Computed values

Formula	Space group	Functional	Remark	Average volume per atom [Å3/atom]	experiment
tetragonal Ag2KPS4	I-42m	DFT-PBEsol	-	21.9	volume = 22.56 Å³/atom (diffraction)
CrF3	R-3c	PBE+D3	D3 may have made this false	11.8	-